Simulation summary

ZnCd5Se6 (P31m) by GGA-PBEsol → highest zone-center phonon frequency of the computed cell 205.1 cm-1, mixing energy relative to CdSe and ZnSe in the P63mc structure 3.479 meV atom⁻¹
Mo6BGe2 (P-31m) by GGA-PBEsol → highest zone-center phonon frequency of the computed cell 708.7 cm-1
AlO (Immm) by r²SCAN → highest zone-center phonon frequency of the computed cell 731.2 cm-1
Sr3Ca3GeO8 (C2/m) by r²SCAN → highest zone-center phonon frequency of the computed cell 544.2 cm-1, mixing energy relative to Ca6GeO8 and Sr6GeO8 in the Fm-3m structure 33.00 meV atom⁻¹
Cu2NiCo (P4/mmm) by EAM (force field) → highest zone-center phonon frequency of the computed cell 307.1 cm-1
O3-LiCrO2 by r²SCAN → highest zone-center phonon frequency of the computed cell 586.3 cm-1, maximum site-projected spin moment 2.587 μB [expt.: ordered moment 2.68 μB (for Cr, give or take 0.13)]
wurtzite BSb by r2SCAN+D3(BJ) → highest zone-center phonon frequency of the computed cell 628.7 cm-1
CsSnBr3 (R-3c) by HSE → highest zone-center phonon frequency of the computed cell 150.6 cm-1